DFT results

PBE0 predicts that cubic Br3CdRb (Pm-3m, cubic) has a calculated band-gap energy of 2.43 eV.
TPSS predicts that orthorhombic CdMg2O6W (Imm2, orthorhombic) has a calculated band-gap energy of 1.98 eV.
In experiments on InLiSe2 (Pna21), the band gap is 2.85 eV. HSE06@PBE gives orthorhombic InLiSe2 (Pna21, orthorhombic) a calculated band-gap energy of 2.51 eV.
DFT-r2SCAN predicts that tetragonal CoCu2 (I4/mmm, tetragonal) (under biaxial strain of +1% in the (110) plane) has a calculated band-gap energy of 0.00 eV.
DFT-PBE predicts that rhombohedral CaO8Pt3Sr (R3m, rhombohedral) has a calculated band-gap energy of 0.79 eV.
In experiments on unstrained HfSe2 (P-3m1), the band gap is 1.24 eV (300 K, transmittance and thermoreflectance). GW (G₀W₀@PBE) predicts that 1T-HfSe2 (P-3m1) (+3% biaxial strain in the (0001) plane) has a calculated band-gap energy of 1.03 eV.
DFT-PBEsol gives tetragonal BaC2 (I4/mmm, tetragonal) a calculated band-gap energy of 1.35 eV.
DFT-PBE predicts that rhombohedral AlAs4In3 (R3m, rhombohedral) (under biaxial strain of +0.75% in the (0001) plane) has a calculated band-gap energy of 0.00 eV.
r2SCAN+rVV10 predicts that trigonal CGe2Pb (P3m1, trigonal) (at a pressure of 4 GPa) has a calculated band-gap energy of 0.00 eV.
HSE06@PBE gives a sheet of Ba2SnGeS4 a calculated band-gap energy of 0.83 eV.
DFT-PBE gives hexagonal PdRuSi (P-62m, hexagonal) (under biaxial strain of +2% in the (0001) plane) a calculated band-gap energy of 0.00 eV.
PBE0 predicts that cubic CRh3Y (Pm-3m, cubic) has a calculated band-gap energy of 0.00 eV.